Computed values

rhombohedral BaTiO3 (space group R3m) by HSE03 → calculated widest DOS gap near the Fermi level E_F 3.765 eV, calculated highest occupied to lowest unoccupied eigenvalue gap 3.765 eV; vs measured: BaTiO3 (tetragonal, P4mm): band gap = 3.2 eV (approximate)
GaSe, freestanding sheet by HSE06@PBE → calculated widest DOS gap near the Fermi level E_F 2.812 eV, calculated highest occupied to lowest unoccupied eigenvalue gap 2.812 eV
cubic BaSnO3 (space group Pm-3m), In substituting for Sn, 1 in 8 by mBJ → calculated widest DOS gap near the Fermi level E_F 2.143 eV, calculated highest occupied to lowest unoccupied eigenvalue gap 0.000 eV; vs measured: undoped BaSnO3 (perovskite, Pm-3m): band gap = 3.1 eV
defect chalcopyrite Ga2ZnTe4 by DFT (PBE) → calculated widest DOS gap near the Fermi level E_F 1.011 eV, calculated highest occupied to lowest unoccupied eigenvalue gap 1.011 eV; vs measured: band gap = 1.35 eV (defect chalcopyrite, 298 K)
Ta2O5 (space group Pbam), Zr atom occupying a Ta lattice site (ZrTa), 1/8 substitution by DFT (PBEsol) → calculated widest DOS gap near the Fermi level E_F 2.966 eV, calculated highest occupied to lowest unoccupied eigenvalue gap 0.000 eV; vs measured: Ta2O5 (phase not stated): band gap = 4.0 eV (n-type)
SnS2, As atom occupying a S lattice site (AsS) in a sheet, 1/24 substitution by HSE06+D3(BJ) → calculated widest DOS gap near the Fermi level E_F 1.185 eV, calculated highest occupied to lowest unoccupied eigenvalue gap 0.524 eV, net magnetic moment of the simulation cell (spin only) 1 μB, highest spin magnetic moment among all atomic sites 0.246 μB
Ga8Se5S3 (space group P3m1), Te substituting for S (site 3 of 3), 1 in 9 by HSE06@PBE → calculated widest DOS gap near the Fermi level E_F 1.733 eV, calculated highest occupied to lowest unoccupied eigenvalue gap 1.733 eV
wurtzite SiGe by DFT (PBE) → calculated widest DOS gap near the Fermi level E_F 0.384 eV, calculated highest occupied to lowest unoccupied eigenvalue gap 0.384 eV; vs measured: Si0.5Ge0.5 (alloy, amorphous): optical gap = 1.43 eV (film, hydrogenated a-Si,Ge:H, about 50 at.% Ge, magnetron sputtered, Tauc plot)
Ge5Si3 (space group R3m) by DFT (PBEsol) → calculated widest DOS gap near the Fermi level E_F 0.439 eV, calculated highest occupied to lowest unoccupied eigenvalue gap 0.439 eV
YNaS2 (space group R-3m), Sr atom occupying a Na lattice site (SrNa), 1/7 substitution by DFT (PBE) → calculated widest DOS gap near the Fermi level E_F 2.212 eV, calculated highest occupied to lowest unoccupied eigenvalue gap 0.000 eV; vs measured: YNaS2 (R-3m): band gap = 4.01 eV (doped, band edge in photoluminescence excitation)
Al7GaP4As4 (space group Pmm2), neutral P vacancy (next to 3 Al and 1 Ga), 32-atom cell by DFT-LDA (remark: doubtful) → calculated widest DOS gap near the Fermi level E_F 0.819 eV
Al2AsSb (space group P3m1), P atom occupying an As lattice site (PAs), 1/9 substitution by LAK → calculated widest DOS gap near the Fermi level E_F 1.005 eV, calculated highest occupied to lowest unoccupied eigenvalue gap 1.005 eV